First-principles data

Formula	Space group	System	Theory	Remark	Result	measured
In4Ga2AsP2Sb3	P1	-	PET-MAD-S 1.6 (machine-learned potential)	-	polycrystalline shear modulus in the Voigt-Reuss-Hill approximation 28.24 GPa; VRH-averaged elastic modulus E 71.94 GPa; maximum phonon frequency at Γ (simulation cell) 319.7 cm-1; alloy formation enthalpy from the C2 parent compounds In4Ga2P3Sb3 and In4Ga2As3Sb3 -0.715 meV atom⁻¹; νH 0.274; Vickers hardness (empirical model) 4.264 GPa	-
Ni3IrSi4	Pm	-	PET-OMat-S (machine-learned potential)	-	compression modulus 176 GPa	-
NiAs2O6	P-31m	(11-20) surface, 7.3 Å film	DFT (PBE)	-	ionization potential 6.91 eV	-
InGaSe2	Pmn21	-	DFT-LDA	doubtful: it includes the strain energy of another functional's geometry	E_f -0.47 eV per atom	-
BaSrMgTeO6	F-43m	V_Mg^{0} defect, 40-atom cell	DFT (PBEsol)	-	calculated maximum bandgap in the neighbourhood of the Fermi energy 2.735 eV; calculated electronic gap between occupied and empty levels 0.000 eV	-
CrMnTe2	P4/mmm	(110) surface, 5.7 Å film	DFT (PBE)	-	surface formation energy 0.23 J/m2	-
HfSi2	Fddd	(100) surface, 3.8 Å film	DFT (PBEsol)	-	mean nearest-neighbour distance 2.515 angstrom; slab thickness between the outermost nuclei 2.354 angstrom; shortest nearest-neighbor distance 2.463 angstrom	-
GaS (gallium(II) sulfide)	P63mc	ultrathin sheet, 2 layers	PBE+D3(BJ)	-	ionization potential 5.92 eV	GaS (P63/mmc): ionisation energy = 6.5 eV
Cs2SnI6 (cesium tin(IV) iodide)	Fm-3m	-	r2SCAN meta-GGA	-	cell length a 11.84 angstrom; crystallographic density Dx 4.590 g/cm³; mean nearest-neighbour distance 3.174 angstrom; shortest nearest-neighbor distance 2.884 angstrom	a = 11.534 Å (10 K, time-of-flight neutron powder diffraction)
ordered Zr0.5Ti0.5N	P4/mmm	Zr_Ti^{0} defect, 32-atom cell, from the pure elements	PET-OMat-S (machine-learned potential)	-	energy of formation -0.23 eV	-
H4FeO2Cl2	C2/m	neutral O vacancy, 36-atom cell	r2SCAN meta-GGA	doubtful: the cells may be in different spin or electronic states, so their differences needn't come from the stated change	calculated maximum bandgap in the neighbourhood of the Fermi energy 0.932 eV; calculated electronic gap between occupied and empty levels 0.624 eV	-
ordered Hf0.25Ti0.75O2	C222	-	DFT (PBE)	-	cell volume per atom 12.3 Å³/atom	-
BaGa3Au2	P-3m1	-	PET-OMAD-S (machine-learned potential)	-	E_f -0.45 eV per atom	-
NiGaS2Br2	Pmm2	-	rVV10	-	spin polarization near the Fermi level 33.53 %	-
HfSiC2	R3m	B_Si defect, 1 in 7	r2SCAN meta-GGA	-	cell length a 3.284 angstrom; length of lattice vector c 16.50 angstrom; mean dopant-site bond length (CN = 4) 1.839 angstrom; volumetric strain based on volume per atom -1.929 %	-
ZrPtGe2	Pmn21	-	DFT (PBE)	-	cell volume per atom 18.1 Å³/atom	-